Calculated properties

Crystal	Space group	Case	experiment	Method	Remark	Result
wurtzite ZnO	-	(11-20) plane strained biaxially by +1.6%	unstrained ZnO (P63mc): band gap 3.4 eV (0 K)	MVS	-	calculated band gap 1.39 eV
Ba3SrNb2O9	#164	(0001) plane strained biaxially by +2.4%	-	DFT-PBEsol	without LO-TO splitting	highest zone-center phonon frequency 809 cm⁻¹
Ba5Te3SSe	#8	-	-	PET-OMAD-S (machine-learned potential)	-	volume 38.4 Å³ per atom
InGaAlAs3	#9	-	-	DFT (r2SCAN)	-	hole mass (harmonic mean over directions) 0.158 m_e
Ir5Ni	#123	-	-	HSE12s	-	density of states within about 0.4 eV of the Fermi level 0.671 states/eV per atom
ordered Cd0.5Zn0.5O	#115	-	-	PET-OMAD-S (machine-learned potential)	without LO-TO splitting	highest zone-center phonon frequency 491 cm⁻¹
Cu4Sn	#87	(001) in-plane biaxial strain of +1.6%, no out-of-plane cell relaxation	-	mBEEF	-	density of states within about 0.2 eV of the Fermi level 0.247 states/eV per atom; energy relative to the unstrained cell 1.362 meV/atom; mean in-plane stress, positive in tension 4.076 GPa
Mg5PdZn	#123	-	-	PET-OMat-S (machine-learned potential)	without LO-TO splitting	highest zone-center phonon frequency 283 cm⁻¹
Ti2Ru3Al	#123	(001) plane strained biaxially by +1.2%	-	r2SCAN+SOC	-	volume 14.3 Å³ per atom
Pd2Ag2Al	#139	+4.5% shear deformation between [100] and [001]	-	hybrid DFT (HSE06)	-	density of states within about 0.2 eV of the Fermi level 0.217 states/eV per atom; energy relative to the unstrained cell 5.752 meV/atom; shear stress 2.605 GPa
Sr2AuSb	#123	-	-	hybrid DFT (HSE06)	doubtful: it includes the strain energy of another functional's geometry	formation energy -0.90 eV per atom
Ba4SbTe2Br	I4/mmm	-	-	hybrid DFT (HSE06)	-	lattice constant a 6.989 Å; lattice constant c 14.13 Å; density 4.840 g/cm³; mean distance to the nearest neighbour 3.453 Å
PdP2	#15	-	-	DFT (r2SCAN)	-	volume 16.8 Å³ per atom
K3ZnF6	P-1	-1.5% biaxial strain in the (001) plane	-	PET-MAD-S 1.6 (machine-learned potential)	without LO-TO splitting	highest zone-center phonon frequency 486 cm⁻¹
FeNbF6	#225	-	-	DFT-PBEsol	-	net magnetic moment 0.38 μB per atom
MoAu5	#65	-	-	hybrid DFT (HSE06)	not the ground state	calculated band gap 0.00 eV
ordered Ga0.125Al0.875P	#156	-	-	DFT (r2SCAN)	-	density 2.560 g/cm³; mean distance to the nearest neighbour 2.369 Å; lattice constant a 3.864 Å; lattice constant c 25.41 Å; mean distance from the P site to its 4 nearest neighbours 2.371 Å
CuSiO3	#51	+3% [010] uniaxial strain, lateral dimensions fixed	unstrained CuSiO3 (dehydrated dioptase, R-3): band gap 3.52 eV (powder, 300 K, UV-VIS reflectance)	PBEsol+DMFT	not the ground state	calculated band gap 3.88 eV
BaAlZn2Ga2	P-3m1	-	-	PBEsol+D3(BJ)	-	formation energy -0.25 eV per atom
MnFeInGa	Pmmm	-3% biaxial strain in the (010) plane, other dimensions held	-	DFT-PBEsol	-	density of states within about 0.2 eV of the Fermi level 0.685 states/eV per atom; mean Fermi velocity 3.672 10⁵ m/s; spin polarisation near the Fermi level -52.30 %; largest spin moment on one atom 2.646 μB; energy relative to the unstrained cell 28.17 meV/atom; mean in-plane stress, positive in tension -11.53 GPa
CuHg2AlS4	#82	-	-	DFT-PBEsol	doubtful	lattice thermal conductivity along the c axis at 300 K 1.268 W/(m K)
PdZn3N	#221	-	-	hybrid DFT (HSE06)	-	formation energy 0.12 eV per atom
MoW2RuCN	Imm2	-	-	PET-OMat-S (machine-learned potential)	-	volume 12.2 Å³ per atom
K3PS3	#160	-	-	AM05	-	volume 28.4 Å³ per atom
ZrPd2Zn	P63/mmc	-	-	r2SCAN+rVV10	-	density of states within about 0.2 eV of the Fermi level 0.506 states/eV per atom
Hg4MgS5	R3m	-	-	DFT (r2SCAN)	doubtful: the gap is so narrow that the bands may be inverted	hole mass (harmonic mean over directions) 0.109 m_e
BiTaO4	#88	-	-	MACE-MPA-0 (machine-learned potential)	-	formation energy -2.38 eV per atom
gamma-CsPbI3	-	(001) plane strained biaxially by +0.5%	-	DFT (r2SCAN)	-	energy relative to the unstrained cell 0.161 meV/atom; mean in-plane stress, positive in tension 0.108 GPa
Ti2ZrS4Se2	P3m1	-1% biaxial strain in the (0001) plane	-	r2SCAN+D3(BJ)	-	strain normal to the (0001) plane 0.483 %
isoferroplatinum (FePt3)	-	(001) in-plane biaxial strain of +1.6%, no out-of-plane cell relaxation	-	hybrid DFT (HSE06)	not the ground state	calculated band gap 0.00 eV
InY2AlN4	#82	-	-	WC	-	formation energy -1.26 eV per atom
Ga4AlAs2P3	#44	-	-	HISS	-	calculated smallest direct gap 2.531 eV; hole mass (harmonic mean over directions) 0.227 m_e